DFT results

Crystal & Space group & System & Method & Remark & Result & observed \\
\hline
MnP-type RhGe & - & [010], [001] shear strain component = +2.25% & r2SCAN+rVV10 & - & DOS near E$_{F}$ (about ±0.2 eV) 0.442 states/eV per atom; strain energy 2.007 meV per atom; σ$_{shear}$ 1.902 GPa & - \\
CuBeSe$_{2}$ & I$\bar{4}$2d, No. 122 & +0.5% [110] uniaxial strain & PET-OMat-S (machine-learned potential) & - & strain energy 0.076 meV per atom; uniaxial tensile stress (negative in compression) 0.278 GPa & - \\
Sc$_{3}$O & P6$_{3}$/mcm, No. 193 & - & DFT-PBEsol & - & formation enthalpy -1.5 eV per atom & - \\
TiMo$_{3}$S$_{6}$Te$_{2}$ & P3m1, No. 156 & +0.8% isotropic strain within the (0001) plane & r2SCAN+D3(BJ) & - & out-of-plane strain ε$_{⊥}$ for the (0001) orientation -0.361 % & - \\
Mn$_{2}$Au$_{5}$ & C2/m, No. 12 & FM state & TPSS & - & DOS near E$_{F}$ (about ±0.4 eV) 0.326 states/eV per atom; degree of spin polarisation around E$_{F}$ -11.37 %; highest spin moment of any atom 4.168 Bohr magnetons & - \\
Cd3S2Te & Cm & P1 order & MACE-MPA-0+D3(BJ) (machine-learned potential) & - & formation enthalpy -0.5 eV per atom & - \\
Ta$_{2}$W$_{3}$Ga & Cmmm, No. 65 & constrained to the Ta$_{2}$W$_{3}$Sn lattice & BEEF-vdW & - & DOS near E$_{F}$ (about ±0.2 eV) 0.698 states/eV per atom & - \\
LuMn2Sn2 & I4/mmm & -4.5% biaxial strain in the (100) plane & rev-vdW-DF2 & not the ground state & calculated bandgap 0.0 eV & - \\
MgCdBe$_{2}$S$_{4}$ & P3m1, No. 156 & - & DFT (r2SCAN) & - & hole effective mass m$_{h}$* harmonically averaged over directions 0.627 m₀; Voigt–Reuss–Hill shear modulus 25.79 GPa; polycrystalline Young's modulus (Hill) 69.15 GPa; c$_{11}$ 104.4 GPa; c$_{12}$ 48.01 GPa & - \\
CdTiO$_{3}$ & Pmc2$_{1}$, No. 26 & - & DFT (LDA) & doubtful: it includes the strain energy of another functional's geometry & ΔE (vs. Pna21 phase) 0.17 meV per atom & - \\
monoclinic Ba$_{2}$BiTaO$_{6}$ & - & -4.5% [010] uniaxial strain & DFT-PBEsol & - & average volume per atom 15 A^3/atom & - \\
FeCoPd4Pt10 & C2/m & - & PET-OMat-S (machine-learned potential) & - & formation enthalpy 0.0 eV per atom & - \\
ZrAgIn & P$\bar{6}$2m, No. 189 & - & DFT-PBEsol & - & c$_{33}$ 132.0 GPa; c$_{44}$ 64.57 GPa; Poisson's ratio from the Hill-averaged bulk and shear moduli 0.316; polycrystalline P-wave velocity 4.475 km s⁻¹; aggregate shear-wave velocity V$_{S}$ 2.323 km s⁻¹; Debye temperature from elastic wave velocities 286.0 K & - \\
NbRuCoPt & Pmmm, No. 47 & +1.5% isotropic strain within the (001) plane & DFT (r2SCAN) & - & average volume per atom 14 A^3/atom & - \\
InSbSeTe$_{2}$ & R3m, No. 160 & - & PET-OMat-S (machine-learned potential) & doubtful: it includes the strain energy of another functional's geometry & energy difference ΔE with respect to the R$\bar{3}$m arrangement having 33% dissimilar-atom pairs -1.362 meV per atom & - \\
CsPbInCl6 & P312 & -0.75% biaxial strain in the (0001) plane & hybrid DFT (HSE06) & - & average volume per atom 38 A^3/atom & - \\
YInTi$_{2}$O$_{7}$ & Imma, No. 74 & - & evGW0@r2SCAN & - & calculated minimum direct band gap 2.913 eV & - \\
Ruddlesden–Popper Sr$_{4}$Cr$_{3}$O$_{10}$ & - & +0.8% isotropic strain within the (001) plane & CHGNet 0.3.0 (machine-learned potential) & not the ground state & strain energy 0.422 meV per atom; mean in-plane stress (negative in compression) 0.682 GPa & - \\
Rb$_{2}$NaCoH$_{6}$ & P$\bar{3}$m1, No. 164 & [0001], [1$\bar{1}$00] shear strain component = +2.4% & DFT (r2SCAN) & - & median optical transition energy E$_{med}$ 6.837 eV; strain energy 0.149 meV per atom; σ$_{shear}$ 0.111 GPa & - \\
CdGeO$_{3}$ & R$\bar{3}$c, No. 167 & P = 20 GPa & HSE06+D3(BJ) & - & calculated minimum direct band gap 3.809 eV & - \\
GeTiO$_{3}$ & P4mm, No. 99 & - & sX-LDA & - & photon energy at which the absorption coefficient reaches 10 μm⁻¹ 4.181 eV; spectral reflectance at 589 nm 16.32 %; n(589 nm) 2.355; extinction coefficient at 589 nm 0.000; n(193 nm) 3.006; extinction coefficient at 193 nm 1.054 & - \\
AgNbN$_{2}$ & R$\bar{3}$m, No. 166 & - & PBEsol0 & - & calculated bandgap 2.2 eV & - \\
Sr$_{2}$Zn$_{3}$Ga$_{4}$Pb & P$\bar{4}$m2, No. 115 & - & mBEEF & - & DOS near E$_{F}$ (about ±0.2 eV) 0.328 states/eV per atom & - \\
Pt$_{5}$NiGeSi$_{2}$ & I$\bar{4}$m2, No. 119 & - & vdW-DF2 & - & DOS near E$_{F}$ (about ±0.2 eV) 0.324 states/eV per atom & - \\
4H-SnS$_{2}$ & - & - & r2SCAN+rVV10 & - & average volume per atom 23 A^3/atom & - \\
cubic CaSiO$_{3}$ perovskite & Pm$\bar{3}$m, No. 221 & -4.5% [001] uniaxial strain & DFT-PBEsol & - & conduction-band effective mass 0.40 m₀ & - \\
MgSn$_{2}$Bi$_{2}$ & R$\bar{3}$m, No. 166 & - & DFT (r2SCAN) & - & average volume per atom 30 A^3/atom & - \\
Hf$_{3}$Co$_{2}$NiSi$_{3}$ & P3m1, No. 156 & - & MACE-MPA-0 (machine-learned potential) & - & c$_{44}$ 41.87 GPa; Poisson's ratio from the Hill-averaged bulk and shear moduli 0.367; polycrystalline P-wave velocity 4.708 km s⁻¹; aggregate shear-wave velocity V$_{S}$ 2.160 km s⁻¹; Debye temperature from elastic wave velocities 285.5 K & - \\
SnPd$_{2}$Cu & P4/mmm, No. 123 & - & DFT-PBEsol & - & DOS near E$_{F}$ (about ±0.2 eV) 0.386 states/eV per atom; average Fermi velocity 7.008 10⁵ m/s; Voigt–Reuss–Hill shear modulus 53.76 GPa; polycrystalline Young's modulus (Hill) 145.6 GPa; c$_{11}$ 214.8 GPa; c$_{12}$ 134.5 GPa & - \\
ZrNi2Ge & P63/mmc & - & DFT (r2SCAN) & - & formation enthalpy -0.6 eV per atom & - \\
Ir$_{3}$Pt$_{2}$Al$_{5}$ & P4/mmm, No. 123 & +2% isotropic strain within the (001) plane & MACE-MPA-0 (machine-learned potential) & - & average volume per atom 14 A^3/atom & - \\
NiAs-type MgS & P6$_{3}$/mmc, No. 194 & - & MS1 & - & average volume per atom 18 A^3/atom & MgS (Fm-3m): volume 17.61 Å³/atom (diffraction) \\